Computed values

| Formula | Space group | System | expt. | Theory | Remark | Result |
|---|---|---|---|---|---|---|
| CdSbTe$_{2}$Cl | C2/m | - | - | DFT-PBEsol | without LO-TO splitting | highest phonon wavenumber at q = 0 (without LO–TO splitting) 186 cm⁻¹ |
| Hf3NiCo2 | P-3m1 | - | - | DFT-PBEsol | - | density 12.91 g/cm^3; mean nearest-neighbour distance 2.689 Å; cell parameter a 4.419 Å; c-axis lattice parameter 10.83 Å; mean Ni-site bond distance (CN = 8) 2.709 Å |
| Ni2Cu7Sn3 | P3m1 | - | - | DFT (LDA) | - | theoretical band gap 0.00 eV |
| Cs$_{2}$Pb$_{2}$AsP | R3m | - | - | SevenNet-l3i5 (machine-learned potential) | - | formation energy per atom -0.35 eV per atom |
| ScBiS3 | R3c | - | - | hybrid DFT (HSE06) | - | cell volume per atom 24.0 A^3/atom |
| In$_{3}$BP$_{4}$ | Amm2 | constrained to the Ga$_{3}$BP$_{4}$ lattice | - | DFT-PBEsol | - | DOS near E$_{F}$ (about ±0.2 eV) 0.045 states/eV per atom |
| Ca4SnSiO8 | Cmmm | - | - | rigid-ion Morse (force field) | - | frequency of the lowest Γ-point optical mode (negative values denote imaginary frequencies) -139.5 cm⁻¹ |
| Ba$_{2}$Mg$_{2}$As$_{2}$O | I4/mmm | - | - | DFT-PBEsol | doubtful: the gap is so narrow that the bands may be inverted | CBM effective mass 0.13 m₀ |
| MgTl$_{2}$CdF$_{6}$ | P4/mmm | - | - | GAM | - | CBM effective mass 0.53 m₀ |
| BaYAs | I4/mmm | - | - | DFT-PBEsol | - | DOS near E$_{F}$ (about ±0.2 eV) 1.093 states/eV per atom |
| Pt$_{2}$S$_{2}$SeTe | P1 | Cm chemical order, 46% hetero-pairs | - | rev-vdW-DF2 | - | DOS near E$_{F}$ (about ±0.4 eV) 0.290 states/eV per atom |
| TiRh | P4/mmm | +1.5% shear strain between [100] and [001] | unstrained TiRh (phase not stated): band gap = 0 eV (a metal, no gap) | DFT-PBEsol | - | theoretical band gap 0.00 eV |
| K$_{2}$TeF$_{2}$Cl$_{4}$ | I4/mmm | - | - | DFT-PBEsol | doubtful | orientationally averaged effective hole mass (harmonic average) 1.526 m₀ |
| C$_{6}$H$_{6}$BIO$_{2}$ | P-1 | - | volume = 12.37 Å³/atom (193 K, diffraction) | r2SCAN+D3(BJ) | - | cell volume per atom 11.7 A^3/atom |
| lead zirconate (PbZrO$_{3}$) | Amm2 | under uniaxial strain of -1.5% in the [001] direction | unstrained PbZrO3 (Amm2): volume = 14.36 Å³/atom (diffraction) | CHGNet 0.3.0+D3(BJ) (machine-learned potential) | - | cell volume per atom 14.9 A^3/atom |
| ordered Ta$_{2.75}$Nb$_{0.25}$Cr | Pm-3m | under uniaxial strain of +2% in the [111] direction | - | DFT-PBEsol | - | DOS near E$_{F}$ (about ±0.4 eV) 1.205 states/eV per atom; ΔE vs. the undeformed cell 2.383 meV atom⁻¹; longitudinal stress in uniaxial tension (+) or compression (−) 2.554 GPa |
| MgZn$_{5}$S$_{4}$Te$_{2}$ | R3 | - | - | DFT-PBEsol | - | formation energy per atom -0.74 eV per atom |
| BaRhO$_{6}$I | P312 | - | - | hybrid DFT (HSE06) | - | theoretical smallest valence-to-conduction band gap at the same k-point 3.593 eV |
| sodium monouranate (Na$_{2}$UO$_{4}$) | Cmmm | - | - | DFT-PBEsol | without LO-TO splitting | highest phonon wavenumber at q = 0 (without LO–TO splitting) 683 cm⁻¹ |
| OsO2F4 | P61 | +1% biaxial strain in the (0001) plane | - | HSE06+D3(BJ) | without LO-TO splitting | highest phonon wavenumber at q = 0 (without LO–TO splitting) 1072 cm⁻¹ |
| C$_{14}$H$_{14}$N$_{4}$O$_{6}$ | P-1 | under uniaxial strain of +1.2% in the [010] direction | C14H14N4O6 (P-1): a = 3.671, b = 7.603, c = 12.478 Å (single crystal, 100 K, single-crystal X-ray diffraction, on the paper's own axes) | HSE06+D3 | - | cell parameter a 3.727 Å; length of lattice vector b 7.518 Å; c-axis lattice parameter 12.28 Å; density 1.627 g/cm^3; mean nearest-neighbour distance 1.134 Å; shortest O nearest-neighbour distance 1.240 Å |
| HfTaSnTe$_{6}$ | P3m1 | under uniaxial strain of +1.5% in the [1-100] direction | - | r2SCAN+D3(BJ) | - | mean transverse strain ε$_{trans}$ -0.399 % |
| Ba$_{3}$RhC$_{3}$N$_{3}$ | P6$_{3}$/m | under uniaxial strain of +0.8% in the [11-20] direction | - | DFT (r2SCAN) | - | orientationally averaged effective hole mass (harmonic average) 1.431 m₀; ΔE vs. the undeformed cell 0.223 meV atom⁻¹; longitudinal stress in uniaxial tension (+) or compression (−) 0.485 GPa |
| In2BN2Sb | P3m1 | - | - | optB88-vdW | - | DOS near E$_{F}$ (about ±0.4 eV) 0.131 states/eV per atom |